Simulation summary

r²SCAN predicts that anatase TiO2 (space group I41/amd) (-0.8% uniaxial strain along [001]) has an atomic volume of 11.4 Å^3/atom. Experiment gives unstrained TiO2 (I41/amd) a volume of 12.01 Å³/atom (diffraction).

r²SCAN predicts that InBiO₂ (space group P6₃/mmc, #194) (-3.6% isotropic strain within the (112̄0) plane) has an atomic volume of 16.2 Å^3/atom.

r²SCAN+rVV10 predicts that MgZnO2 (space group P4/mmm) has an atomic volume of 9.4 Å^3/atom.

PET-OMat-S+D3(BJ) (machine-learned potential) predicts that WMo₂S₄Te₂ (space group Cm, #8) has an atomic volume of 19.7 Å^3/atom.

GGA-PBEsol predicts that CoCuSn₂ (space group P3̄m1, #164) has an atomic volume of 17.3 Å^3/atom.

SevenNet-l3i5 (machine-learned potential) gives SmAg₂In (space group I4/mmm, #139) an atomic volume of 22.3 Å^3/atom. When SmAg2In (Fm-3m) is measured, the volume is 21.45 Å³/atom (diffraction).

r²SCAN gives Ta₃Mo₃Pt₂ (space group R32, #155) an atomic volume of 16.4 Å^3/atom.

rVV10 gives Zr2S3Te (space group Pmn21) an atomic volume of 26.2 Å^3/atom.

r²SCAN predicts that Hf2TaN3 (space group Immm) has an atomic volume of 11.3 Å^3/atom.

r²SCAN predicts that Mg2CdZnSeS3 (space group Cm) has an atomic volume of 23.3 Å^3/atom.

SevenNet-0 (machine-learned potential) predicts that BaLaAu₂Sn₂ (space group P3̄m1, #164) (uniaxially strained by +0.5% along [0001]) has an atomic volume of 29.5 Å^3/atom.

SevenNet-l3i5 (machine-learned potential) gives MgScCu2 (space group Fm-3m) (-2% biaxial strain in the (111) plane) an atomic volume of 15.8 Å^3/atom.

SCAN predicts that magnesium fluorotitanate (space group Fm3̄m, #225) has an atomic volume of 14.0 Å^3/atom.

r²SCAN predicts that Nb3Mo (space group C2/m) has an atomic volume of 17.4 Å^3/atom.

SevenNet-0 (machine-learned potential) predicts that MgPO₃ (space group R3̄, #148) has an atomic volume of 9.7 Å^3/atom.

GGA-PBEsol gives MnNi3S4 (space group P-43m) an atomic volume of 16.3 Å^3/atom.

DFT-LDA predicts that Y4AsBi2Sb (space group Cmmm) has an atomic volume of 27.3 Å^3/atom.

r²SCAN gives BeO (space group P42/mnm) (+1.2% biaxial strain in the (100) plane) an atomic volume of 7.3 Å^3/atom. Experiment gives unstrained BeO (P42/mnm) a volume of 6.97 Å³/atom (diffraction).

HSE gives MgOF (space group C2/m) an atomic volume of 9.9 Å^3/atom.

PET-MAD-S 1.6 (machine-learned potential) predicts that ordered RbAgSe₀.₅Te₀.₅ (space group P6̄m2, #187) (-2% isotropic strain within the (101̄0) plane) has an atomic volume of 31.3 Å^3/atom.

GGA-PBEsol predicts that ordered Sc₀.₅Al₀.₅N (space group R3m, #160) (at 16 GPa) has an atomic volume of 11.4 Å^3/atom.

DFT-LDA predicts that MoSbBi (space group I4/mmm, #139) (at 4 GPa) has an atomic volume of 23.1 Å^3/atom.

GGA-PBEsol gives CaMg5P4 (space group P-3m1) (+2.4% biaxial strain in the (0001) plane) an atomic volume of 20.8 Å^3/atom.

PBEsol+D3(BJ) gives beta-mercury diiodide (at 1 GPa) (remark: doubtful) an atomic volume of 31.7 Å^3/atom. As measured, HgI2 (Cmc21) at ambient pressure has a volume of 40.75 Å³/atom (diffraction).